First-principles data

formula  symmetry  case  method  remark  result  observed
niobium indium carbide MAX phase  -  -  DFT-r2SCAN  -  formation energy -0.53 eV per atom  -
η2-CuAl  #12  -  DFT-r2SCAN  -  formation energy -0.24 eV per atom  formation enthalpy = -39.9 kJ/mol, or -0.207 eV/atom (η2)
reidite (zirconium orthosilicate)  -  -  DFT-HSE06  -  theoretical band gap 5.98 eV  ZrSiO4 (I41/amd): band gap = 7.1 eV (estimate from synchrotron-excited luminescence spectra)
D019 WCo3  P63/mmc  (10-11) surface  DFT-r2SCAN  -  work function 4.67 eV  -
Ba3 Ca1 O9 Ru2  #194  -  DFT-r2SCAN  -  largest atomic moment 1.41 μB; magnetisation 0.00 T; lead of parallel spins over the best other order -80 meV per magnetic atom  -
O11 Sr4 V4  #6  -  r2SCAN+U+rVV10  -  theoretical band gap 0.62 eV  -
As3 Li5 Ti1  #15  -  DFT-HSE06  -  formation energy -0.82 eV per atom  -
Ir1 Mn5  #65  -  DFT-r2SCAN  the magnetic order is undecided  net magnetic moment 0.50 μB per atom  -
uranyl divanadate (U2V2O11)  #14  -  DFT-r2SCAN  -  shear modulus 21 GPa; Young's modulus 55 GPa  -
K2 S4 Te1  #12  (22-1) face  r2SCAN+rVV10  -  surface energy 0.36 J/m²  -
Mg2 Mn3 O7  #2  -  PBEsol+DMFT at 600 K  -  magnetic ions' share of the states at the poorer edge of the gap by DMFT, taken as 0 if there is no gap or a wide band sets it 50 %; mean lasting moment of the Mn atoms by DMFT 3.57 μB  -
CaFe2O4-type NaRh2O4  -  -  DFT-r2SCAN  -  density 6.64 g/cm³; energy above competing phases -27 meV/atom; cohesive energy 4.53 eV/atom; states at Fermi level 0.16 per eV per atom  -
Ba1 Cu1 Gd1 Te3  #63  (011) face  DFT-r2SCAN  -  surface energy 0.37 J/m²  -
Cu2 I6 Tc1  #14  -  DFT-r2SCAN  -  net magnetic moment 0.00 μB per atom  -
D022 tantalum trialuminide  -  -  PBEsol+DMFT at 600 K with a fixed double counting, paramagnetic  -  paramagnet's gap by DMFT 0.0 eV; mass enhancement by DMFT 1.06; electronic heat capacity coefficient γ by DMFT, per formula unit 1.9 mJ/(mol K²); largest instantaneous local moment along one axis by DMFT 1.68 μB; paramagnet's largest lasting local moment along one axis by DMFT 0.00 μB  band gap = 0 eV (metallic, no gap)
Bi2 O6 Sr1  #162  (10-11) face  r2SCAN+rVV10  -  surface energy 0.92 J/m²  -